Simulation summary

Compound & Symmetry & System & expt. & Theory & Remark & Result \\
\hline
orthorhombic Ag2NbP2S8 & Pnma & - & - & revTPSS & it relaxed far from the starting structure & theoretical energy gap 1.75 eV \\
cubic CdS4Sc2 & Fd-3m & - & - & SCAN & - & cell volume per atom 22.2 A^3/atom \\
zircon-type CeO4V & - & - & - & GGA-PBE & - & formation energy from the elements -2.98 eV per atom \\
D023 Al3Hf & - & - & formation enthalpy = -148 kJ/mol (give or take 0.021, at 300 K, by direct drop calorimetry) & r²SCANh & - & formation energy from the elements -0.46 eV per atom \\
triclinic P4Ru & - & r2SCAN-optimized structure & band gap = 0.64 eV (h, triclinic, powder, 400 to 550 K, thermal gap, twice the resistivity activation energy, resistivity vs temperature) & CAM-B3LYP & - & theoretical lowest direct bandgap 4.91 eV \\
monoclinic Cl4Ta & C2/m & - & - & BLYP & - & theoretical energy gap 1.29 eV \\
yellow ClIn & - & - & - & B3LYP & it relaxed far from the starting structure & theoretical lowest direct bandgap 3.68 eV \\
antifluorite K2O & Fm-3m & - & volume = 22.22 Å³/atom (diffraction) & SCAN & - & cell volume per atom 21.2 A^3/atom \\